Simulation summary

Sc3SiC (space group Pm-3m), Ni substituting for Si, 1 in 7 / r2SCAN+rVV10 (remark: doubtful: it includes the strain energy of another functional's geometry) / substitution energy 1.68 eV
Ba₄PI₅ (space group C2/m), (010) surface, 9.7 Å film / HSE06 / calculated smallest direct gap 2.432 eV
MgCd₂S₂Te (space group P3m1) / PET-MAD-S 1.6 (machine-learned potential) / lowest optical phonon at the zone centre (negative if imaginary) 34.37 cm⁻¹
ZrAlMoN₃ (space group I4mm), (110) surface, 4.3 Å film / LDA (remark: doubtful) / density of states within about 0.2 eV of the Fermi level 0.530 states/eV per atom
LaCo₄Al (space group P-6m2), La-site Sr (SrLa), 1 in 6 / PBEsol / density of states within about 0.4 eV of the Fermi level 1.173 states/eV per atom / spin polarisation near the Fermi level -55.82 % / net spin moment of the cell 24.58 μB / largest spin moment on one atom 1.470 μB
cobalt phosphorus trisulfide (CoPS₃) (space group C2/m), two-dimensional (2D) nanosheet, 2 layers / LDA (remark: doubtful: the gap is so narrow that the bands may be crossed or inverted) / calculated smallest direct gap 0.229 eV
germanium diselenide (GeSe₂) (space group Fdd2), Ge-site W (WGe) (site 1 of 2), 1 in 12 / SCAN+rVV10 / calculated widest gap near the Fermi level 0.726 eV / calculated gap between filled and empty levels 0.576 eV; vs lab value: undoped GeSe2 (amorphous): optical gap 2.24 eV (298 K, approximate)
RuAl2 (space group Fddd), (001) surface, 8.8 Å film / HSE06 (remark: doubtful: it includes the strain energy of another functional's geometry) / surface energy 2.20 J/m2
Nb₂Cr₃Si (space group P6₃/mmc), neutral Cr-site vacancy (VCr), 36-atom cell / HSE06 / density of states within about 0.4 eV of the Fermi level 0.463 states/eV per atom
Ga₃AlAs₄ (space group P3m1), (11-20) surface, 8.0 Å film / r²SCAN / calculated smallest direct gap 1.972 eV; vs lab value: Ga0.75Al0.25As (alloy, F-43m): band gap 1.81 eV (film, 300 K, direct, reflectivity)
Al₂VO₅ (space group Cmcm), (001) surface, 4.8 Å film / r²SCAN / surface energy 1.70 J/m2
Y₂Pd₂Au (space group P4/mbm), (100) surface, 11.1 Å film / LDA / calculated band gap 0.00 eV
Sr₂CdAs₂ (space group Cmc2₁), As-site Te (TeAs) (6-fold site), 1 in 12 / HSE06 / calculated widest gap near the Fermi level 1.177 eV / calculated gap between filled and empty levels 0.000 eV
FeIrGa (space group P-62m), (10-10) surface, 4.1 Å film / r²SCAN / net moment 1.23 μB/atom
magnesium telluride (MgTe) (space group R-3m), two-dimensional (2D) nanosheet, 2 layers / HSE06+D3 / calculated band gap 3.37 eV; vs lab value: bulk MgTe (F-43m): band gap 3.5 eV (quoted in the Experimental column of Table 1)
Sr₂ZnO₂I₂ (space group I4/mmm), two-dimensional (2D) nanosheet, 1 layer / rVV10 / mean electron mass 0.38 m_e